{"compound": "scheelite-type PbWO4", "method": "HSEsol", "rigidity modulus μ of the isotropic aggregate [GPa]": 26.9, "isotropic Young's modulus [GPa]": 72.5, "Poisson's ratio of a randomly oriented polycrystal": 0.345, "single-crystal elastic constant C11 [GPa]": 119, "single-crystal elastic constant C12 [GPa]": 74.9, "single-crystal elastic constant C13 [GPa]": 55.3}
{"compound": "trippkeite (CuAs2O4)", "method": "revPBE+D3", "rigidity modulus μ of the isotropic aggregate [GPa]": 9.57, "isotropic Young's modulus [GPa]": 26.3, "Poisson's ratio of a randomly oriented polycrystal": 0.376, "single-crystal elastic constant C11 [GPa]": 35.0, "single-crystal elastic constant C12 [GPa]": 32.5, "single-crystal elastic constant C13 [GPa]": 18.7}
{"compound": "Ca2N", "space_group": "R-3m", "method": "vdW-DF2", "rigidity modulus μ of the isotropic aggregate [GPa]": 15.0, "isotropic Young's modulus [GPa]": 39.3, "Poisson's ratio of a randomly oriented polycrystal": 0.309, "single-crystal elastic constant C11 [GPa]": 99.3, "single-crystal elastic constant C12 [GPa]": 27.5, "single-crystal elastic constant C13 [GPa]": 6.1}
{"compound": "Tl", "space_group": "P63/mmc", "method": "r2SCAN+D4", "rigidity modulus μ of the isotropic aggregate [GPa]": 6.21, "isotropic Young's modulus [GPa]": 17.6, "Poisson's ratio of a randomly oriented polycrystal": 0.415, "single-crystal elastic constant C11 [GPa]": 39.3, "single-crystal elastic constant C12 [GPa]": 32.3, "single-crystal elastic constant C13 [GPa]": 28.3, "expt.": "shear modulus = 2.71 GPa, Young's modulus = 8 GPa (298 K), Poisson's ratio = 0.454 (hcp), C11 = 41.9 GPa (α-Tl, hcp), C12 = 35.4 GPa (single crystal, 300 K), C13 = 29 GPa (single crystal, 300 K, ultrasonic pulse-echo)"}
{"compound": "Ni2Si", "space_group": "Pnma, #62", "method": "HSE06+D3", "rigidity modulus μ of the isotropic aggregate [GPa]": 85.0, "isotropic Young's modulus [GPa]": 227, "Poisson's ratio of a randomly oriented polycrystal": 0.337, "single-crystal elastic constant C11 [GPa]": 247, "single-crystal elastic constant C12 [GPa]": 192, "single-crystal elastic constant C13 [GPa]": 170, "expt.": "Young's modulus = 160.88 GPa"}
{"compound": "layered perovskite Sr2RuO4", "space_group": "I4/mmm, #139", "method": "PBE", "rigidity modulus μ of the isotropic aggregate [GPa]": 61.2, "isotropic Young's modulus [GPa]": 160, "Poisson's ratio of a randomly oriented polycrystal": 0.304, "single-crystal elastic constant C11 [GPa]": 227, "single-crystal elastic constant C12 [GPa]": 135, "single-crystal elastic constant C13 [GPa]": 71.1, "expt.": "shear modulus = 66.8 GPa (a Voigt average, at room temperature, from the elastic constants, on a single crystal), C11 = 235 GPa (single crystal, 4 K, pulse-echo ultrasound), C12 = 106 GPa (single crystal, 300 K, resonant ultrasound spectroscopy), C13 = 85 GPa (tetragonal layered perovskite, single crystal, 4 K, resonant ultrasound spectroscopy)"}
{"compound": "BaV2O6·H2O", "space_group": "P212121, #19", "method": "rVV10", "rigidity modulus μ of the isotropic aggregate [GPa]": 17.6, "isotropic Young's modulus [GPa]": 45.3, "Poisson's ratio of a randomly oriented polycrystal": 0.292, "single-crystal elastic constant C11 [GPa]": 65.0, "single-crystal elastic constant C12 [GPa]": 33.2, "single-crystal elastic constant C13 [GPa]": 26.8}
{"compound": "half-Heusler ZrNiSn", "method": "r2SCAN", "rigidity modulus μ of the isotropic aggregate [GPa]": 80.7, "isotropic Young's modulus [GPa]": 201, "single-crystal elastic constant C11 [GPa]": 256, "single-crystal elastic constant C12 [GPa]": 68.9, "single-crystal elastic constant C13 [GPa]": 68.9, "single-crystal elastic constant C33 [GPa]": 256, "expt.": "shear modulus = 85 GPa (half-Heusler, isotropic polycrystal, printed as c44, RUS), Young's modulus = 214 GPa (half-Heusler, polycrystal, RUS)"}